At the WC level, Hf2N (#136) ((001)-plane biaxial strain: +3.6%) shows a density of states within about 0.2 eV of the Fermi level of 0.434 states/eV per atom.
According to PBEsol, RuTiLa2O6 (#123) has a volume of 12.0 Å³/atom.
According to r2SCAN, ordered Ge0.25Si0.75O2 (#150) (ordering with P321 symmetry, 12% of pairs unlike) has an energy relative to the P3 order of -4.415 meV/atom.
According to PBE+D3(BJ), GaS (#186) (applied [1-100]–[11-20] shear of +1.12%) has a calculated band gap of 1.49 eV. In experiments on unstrained GaS (P63/mmc), the band gap is 2.53 eV.
At the PBE level, ordered KTa0.5Nb0.5O3 (#123) (P = 10 GPa) shows a volume of 12.4 Å³/atom.
At the PBE level, a 2D form of ordered Hf0.5Ti0.5S2 (in-plane strain: +3%, biaxial) shows a mean distance to the nearest neighbour of 2.493 Å, a height between the outermost atoms of 2.808 Å, a shortest distance from Hf to its first shell of neighbours of 2.560 Å and a longest distance from Hf to its first shell of neighbours of 2.565 Å.
According to PBE, Ge5Si2C3 (#160) (remark: without LO-TO splitting) has a highest zone-center phonon frequency of 736 cm-1.
According to r2SCAN, zinc-blende CdS has a calculated band gap of 1.53 eV. In experiments on it, the band gap is 2.4 eV (sphalerite).
According to LDA, MnCoPdNi (Pmmm) (-1% biaxial strain in the (001) plane) has a density of states within about 0.2 eV of the Fermi level of 1.457 states/eV per atom, a spin polarisation near the Fermi level of 8.33 % and a largest spin moment on one atom of 2.809 μB.
According to PBE, WBa3S6 (#225) (P = 3 GPa) has a lattice constant a of 10.35 Å, a density of 4.716 g/cm³, a mean distance to the nearest neighbour of 2.662 Å, a shortest distance from W to its first shell of neighbours of 2.350 Å, a longest distance from W to its first shell of neighbours of 2.350 Å and a change in volume of -5.311 %.
At the PET-OMat-S (machine-learned potential) level, AlMn2B2 MAB phase (#65) (uniaxial [100] strain of -0.8%) shows a volume of 9.0 Å³/atom. Measurements on unstrained AlMn2B2 (Cmmm) find a volume of 9.35 Å³/atom (diffraction).
According to PBE+U, PbSrTi2O6 (Fm-3m) has a calculated band gap of 2.28 eV. In the lab, Pb0.5Sr0.5TiO3 (alloy) shows an optical gap of 3.55 eV (film).
At the PW91 level, zinc-blende SiGe (F-43m) shows a volume of 22.1 Å³/atom.
According to MACE-MPA-0 (machine-learned potential), ordered Sn0.25Ge0.75 (#156) (uniaxial [0001] strain of +1%) has an energy relative to the unstrained cell of 0.804 meV/atom and a uniaxial stress, positive in tension of 0.974 GPa.
According to MACE-MPA-0 (machine-learned potential), ordered ZnSi0.5Ge0.5N2 (#7) ((001)-plane biaxial strain: +2%) has an energy relative to the unstrained cell of 9.609 meV/atom and a mean in-plane stress, positive in tension of 6.775 GPa.
According to HSE06@PBE, Hf2ZrN4 (#160) has a calculated band gap of 1.92 eV.